When Co5LiS8 (F-43m, no. 216) is calculated with r²SCAN, the atomic volume is 15.3 Å^3/atom.
When AlBi3O6 (Cmc21, no. 36) is calculated with r²SCAN, the atomic volume is 15.0 Å^3/atom.
When Yb (Fm-3m, no. 225) is calculated with r²SCAN, the atomic volume is 35.1 Å^3/atom. When it is measured, the volume is 41.28 Å³/atom (diffraction).
We ran r2SCAN+U on MnNa2GeO4 (Pc, no. 7) and found that its atomic volume is 13.9 Å^3/atom.
We ran r²SCAN on α-PbO2-type GeO2 (Pbcn, no. 60) and found that its atomic volume is 9.1 Å^3/atom. In the lab, GeO2 (P42/mnm) shows a volume of 9.22 Å³/atom (diffraction).
We ran r2SCAN+rVV10 on Sn2HfF8 (C2/m, no. 12) and found that its atomic volume is 16.6 Å^3/atom.
When ordered Ba1.5Sr0.5SnO3 (P-3m1, no. 164) is calculated with r²SCAN, the atomic volume is 20.1 Å^3/atom.
We ran r2SCAN+U on NiFe2(PO4)2 (P21/c) and found that its atomic volume is 11.4 Å^3/atom.
When Pr2O2Te (I4/mmm) is calculated with r²SCAN, the atomic volume is 21.9 Å^3/atom. As measured, it has a volume of 21.16 Å³/atom (diffraction).
We ran r2SCAN+rVV10 on BN (Fmm2, no. 42) and found that its atomic volume is 8.9 Å^3/atom. When BN (F-43m) is measured, the volume is 5.91 Å³/atom (diffraction).
When Pt2Al3 (P-3m1) is calculated with r²SCAN, the atomic volume is 15.9 Å^3/atom.
We ran r²SCAN on GaLi3F6 (Pna21, no. 33) and found that its atomic volume is 9.8 Å^3/atom. Experiment gives GaLi3F6 (C2/c) a volume of 10.22 Å³/atom (293 K, diffraction).